According to hybrid DFT (HSE06), Ga2Ir2Mg [P4/mbm, No. 127] (at p = 1.5 GPa) has a theoretical band gap of 0.00 eV.
According to r²SCAN+rVV10, C6H10N4O [P-1] (at 1 GPa) has a theoretical band gap of 4.18 eV.
At the HSE06+D3(BJ) level, C12H4F4At2O2 [P-1, No. 2] shows a theoretical band gap of 1.76 eV.
According to LDA+U, Ag2MnSiS4 [I-42m] (spins up-up-down) has a theoretical band gap of 1.34 eV.
At the DFT (r2SCAN) level, Ni2SSe2 [R-3m, No. 166] (at p = 1.5 GPa) shows a theoretical band gap of 0.00 eV.
According to DFT (LDA), MgIn2SnO6 [P-3m1] (on the lattice of MgGa2SnO6) has a theoretical band gap of 0.72 eV.
According to DFT (PBEsol), Cu5AgNi [R3m, No. 160] (-1% equibiaxial strain in (0001)) has a theoretical band gap of 0.00 eV.
Experimentally, EuZn2Sb2 (P-3m1) has a band gap of 0.45 eV (295 K). At the rMS-RPBEl level, EuZn2Sb2 [P-3m1, No. 164] shows a theoretical band gap of 0.00 eV.
According to hybrid DFT (HSE06), AlLaF6 [Fm-3m, No. 225] (+2% strain applied along the [110] axis) has a theoretical band gap of 9.22 eV.
According to MS0, Ti2HgC [R-3m, No. 166] has a theoretical band gap of 0.00 eV.
According to DFT (r2SCAN), PbPt2Ge2 [P6_3/mmc, No. 194] has a theoretical band gap of 0.00 eV.
At the r²SCAN+rVV10 level, C3H6CrN2O6 [P2_1/m, No. 11] (-0.75% equibiaxial strain in (001)) shows a theoretical band gap of 1.55 eV.
At the DFT (r2SCAN) level, ordered SnZnSe0.5Te1.5 [Cmmm, No. 65] shows a theoretical band gap of 0.00 eV.
At the revTPSS level, NbScCaBaO6 [R3, No. 146] shows a theoretical band gap of 3.33 eV.
At the mTASK level, MgMnF6 [P312] shows a theoretical band gap of 3.14 eV.
At the hybrid DFT (HSE06) level, PtRhScCd [F-43m, No. 216] shows a theoretical band gap of 0.00 eV.
At the hybrid DFT (HSE06) level, ordered ScGa2Al0.5In0.5O6 [C2, No. 5] (-2% strain applied along the [100] axis) shows a theoretical band gap of 4.47 eV.
At the DFT (PBEsol) level, ordered In0.625Ga0.25Al0.125N [P3m1, No. 156] (sheared by +3.38% between the [1-100] and [11-20] axes) (remark: doubtful: the gap is so narrow that the bands may be crossed or inverted) shows a theoretical band gap of 0.08 eV.
According to r²SCAN+D3(BJ), PbH4 [C2/c] (at 1 GPa) has a theoretical band gap of 4.12 eV.
At the DFT (r2SCAN) level, BiSc2LiO6 [R3, No. 146] (R3 site ordering, fraction of unlike pairs = 100%) shows a theoretical band gap of 2.53 eV.
According to DD-PBE0, CdSr4S5 [I4/mmm, No. 139] has a theoretical band gap of 2.64 eV.
At the QSGW level, ordered BeSnP1.5Sb0.5 [C2, No. 5] shows a theoretical band gap of 1.07 eV.
As measured, Sb2SeTe2 (alloy, R-3m) has a band gap of 0.24 eV (300 K, infrared transmission). According to r²SCAN+rVV10, Sb2SeTe2 [R3m, No. 160] has a theoretical band gap of 0.35 eV.
According to PBE0, BeCd5SSe5 [P3m1, No. 156] has a theoretical band gap of 2.33 eV.
According to TPSS, Al2WNb3B2 [P3m1, No. 156] has a theoretical band gap of 0.00 eV.
According to hybrid DFT (HSE06), SnInCuTe4 [Imma, No. 74] has a theoretical band gap of 0.00 eV.
At the DFT (r2SCAN) level, PtPd6Hg [P4/mmm] shows a theoretical band gap of 0.00 eV.
At the MVS level, Bi3SbTe6 [R-3m, No. 166] (at p = 6 GPa) shows a theoretical band gap of 0.33 eV.
According to r²SCAN+D3(BJ), BiTeF [P6_3mc, No. 186] has a theoretical band gap of 1.26 eV.
According to PBE0, BaSr3O3 [Imm2] (-1% biaxial strain in the (001) plane) has a theoretical band gap of 1.24 eV.
At the sX-LDA level, antiperovskite Sr3GeO [Pnma, No. 62] shows a theoretical band gap of 0.44 eV.
According to HSE06+D3(BJ), C12H8AgN5Te3 [C2, No. 5] has a theoretical band gap of 1.07 eV.